Simulation summary

Calculations on kesterite Cu2ZnSiS4 in I-4 with HSE yield a calculated VBM–CBM gap of 2.98 eV. In experiments on Cu2ZnSiS4 (wurtz-stannite, Pmn21), the band gap is 2.97 eV (300 K, indirect).
Calculations on LuBeF$_{5}$ in Pnma with HSE yield a calculated VBM–CBM gap of 9.71 eV.
Calculations on HoCuSnCl$_{6}$ in R3 with GGA-PBEsol (remark: 4f levels left out) yield a calculated VBM–CBM gap of 2.49 eV.
Calculations on strontium hydride bromide in P4/nmm with r2SCAN+rVV10 yield a calculated VBM–CBM gap of 4.15 eV.
With HSE, we obtain for CdGeN2 in I-42d a calculated VBM–CBM gap of 2.05 eV.
With optB86b-vdW, we obtain for BiThTe in P4/nmm a calculated VBM–CBM gap of 0.00 eV.
Calculations on LaCuS2 in P21/c with DD-r2SCANH with spin-orbit coupling yield a calculated VBM–CBM gap of 2.28 eV.
With DD-r2SCANH with spin-orbit coupling, we obtain for Na2AgSbS3 in Cm a calculated VBM–CBM gap of 3.34 eV.
With HSE, we obtain for K$_{2}$PdTe$_{2}$ in Immm a calculated VBM–CBM gap of 0.89 eV.
With r2SCAN+rVV10, we obtain for tungstenite (tungsten(IV) sulfide) in P6$_{3}$/mmc a calculated VBM–CBM gap of 1.13 eV. Measurements on it find a band gap of 1.4 eV (layered van der Waals crystal, 300 K, ionic liquid-gated ambipolar transistor transfer curves).
Calculations on Li$_{4}$Ge$_{4}$Te$_{3}$Se$_{3}$ in Cm with HSE yield a calculated VBM–CBM gap of 1.21 eV.
With r²SCAN, we obtain for Tm$_{3}$ScTe$_{6}$ in Fdd2 (remark: 4f levels left out) a calculated VBM–CBM gap of 0.78 eV.
With HSE06+D3, we obtain for Zn$_{3}$Se$_{2}$Br$_{2}$ in Pmc2$_{1}$ a calculated VBM–CBM gap of 3.04 eV.
With HSE, we obtain for CsInSn$_{2}$Te$_{6}$ in P1 a calculated VBM–CBM gap of 1.80 eV.
With HSE, we obtain for antimonyl iodide in P4/nmm a calculated VBM–CBM gap of 1.92 eV.
With r2SCAN+rVV10, we obtain for BaBeF4 in I41/amd a calculated VBM–CBM gap of 8.06 eV.
Calculations on dipotassium trisulfide in Cmc2$_{1}$ with DD-r2SCANH yield a calculated VBM–CBM gap of 3.30 eV.
Calculations on LiC in R-3m with r²SCAN yield a calculated VBM–CBM gap of 0.00 eV.
Calculations on lithium zirconium nitride in P-3m1 with HSE yield a calculated VBM–CBM gap of 2.77 eV.
With HSE, we obtain for NO$_{2}$ClF$_{2}$ in P-1 a calculated VBM–CBM gap of 4.25 eV.
With HSE, we obtain for Ti$_{2}$Te$_{3}$Se$_{3}$O$_{16}$ in R-3 a calculated VBM–CBM gap of 4.00 eV.
With HSE, we obtain for BaCu4S3 in Cmcm a calculated VBM–CBM gap of 1.62 eV.
With GW (G0W0@r2SCAN), we obtain for NaZr$_{2}$Se$_{3}$Br$_{3}$ in P31m a calculated VBM–CBM gap of 3.56 eV.
With r²SCAN, we obtain for ZrTi2O6 in P42/mnm a calculated VBM–CBM gap of 2.52 eV.
With HSE, we obtain for Na$_{3}$CuO$_{2}$ in Ibam a calculated VBM–CBM gap of 2.53 eV.
With r²SCAN, we obtain for ZrMo$_{4}$Tc$_{4}$ in I4/mmm a calculated VBM–CBM gap of 0.00 eV.
Calculations on RhPdH$_{2}$ in R-3m with r²SCAN yield a calculated VBM–CBM gap of 0.00 eV.
With r2SCAN+rVV10, we obtain for Cs$_{5}$AuBi$_{2}$ in R-3m a calculated VBM–CBM gap of 0.93 eV.
Calculations on Er$_{3}$CuSiS$_{7}$ in P6$_{3}$ with r²SCAN (remark: 4f levels left out) yield a calculated VBM–CBM gap of 2.18 eV.
With r2SCAN+rVV10, we obtain for Cs$_{3}$Mn$_{2}$GeCl$_{9}$ in Amm2 a calculated VBM–CBM gap of 2.18 eV.
Calculations on SrY2O4 in Pnma with DD-r2SCANH with spin-orbit coupling yield a calculated VBM–CBM gap of 6.50 eV. In the lab, SrY2O4 (Pnma) shows a band gap of 6.1 eV (vacuum-ultraviolet reflectance).
Calculations on RaBaNH in R-3m with G0W0 with spin-orbit coupling yield a calculated VBM–CBM gap of 2.17 eV.